Simulation summary

DFT-PBE run on SrCaHf2O6 [P4/mmm], at 3 GPa finished: lattice parameter a = 5.818 angstrom, cell parameter along the c axis = 4.114 angstrom, crystallographic density D_x = 6.923 g/cm³, average nearest-neighbor distance ⟨d_NN⟩ = 2.227 angstrom
HSEsol run on CuO₂Sn [P4/nmm] finished: theoretical band-gap energy = 0.00 eV
DFT-PBE run on BNb₄PTe₂ [P3̄m1] finished: theoretical band-gap energy = 0.00 eV
DFT-PBEsol run on AlB₂InN₄ [P3m1] finished: orientationally averaged effective hole mass (harmonic average) = 0.851 m₀, arithmetic mean of the Voigt and Reuss shear moduli = 74.96 GPa, aggregate Young's modulus Y (VRH) = 201.5 GPa, elastic stiffness c11 = 282.7 GPa, elastic stiffness c12 = 187.6 GPa
PBE+D3(BJ) run on Pt₃SSe₅ [R3], -1.5% biaxial strain in the (0001) plane finished: lattice parameter a = 6.377 angstrom, cell parameter along the c axis = 14.78 angstrom, crystallographic density D_x = 9.689 g/cm³, average nearest-neighbor distance ⟨d_NN⟩ = 2.463 angstrom, shortest bond length from Pt to its first coordination sphere = 2.408 angstrom, maximum first-shell Pt–neighbour separation r_max = 2.517 angstrom
DFT-PBE run on tantalum arsenide (TaAs) [I4₁md], -0.5% biaxial strain in the (001) plane (remark: without LO-TO splitting) finished: ω_max(Γ) = 252 cm^-1 [measured: TaAs (I41md): highest zone-centre phonon 261 cm⁻¹ (at room temperature, by polarised Raman scattering, on a single crystal)]
RPBE run on Hf3Co3Ge2Si [P-6] finished: density of states within about 0.2 eV of the Fermi energy = 0.615 states/eV per atom, spin polarisation near the Fermi level = 5.23 %, maximum atom-resolved spin moment = 0.232 μB
mBJ run on ordered Mg₀.₃₇₅Cd₀.₆₂₅O [P3m1] finished: theoretical smallest direct gap = 1.587 eV
DFT-r2SCAN run on ordered InP₀.₅Sb₀.₅ [R3m], +3% shear strain between [1-100] and [11-20] finished: E_strain = 2.128 meV per atom, shear stress σ_s = 0.797 GPa
PBE+D3(BJ) run on MoSSe [P6̄m2] finished: mean atomic volume = 18.4 Å³ per atom
PET-OMat-S (machine-learned potential) run on MoCu [P4/nmm] finished: mean atomic volume = 14.1 Å³ per atom
rSCAN run on w-indium(III) nitride finished: K_0 = 143 GPa [measured: bulk modulus 139 GPa (wurtzite, X-ray)]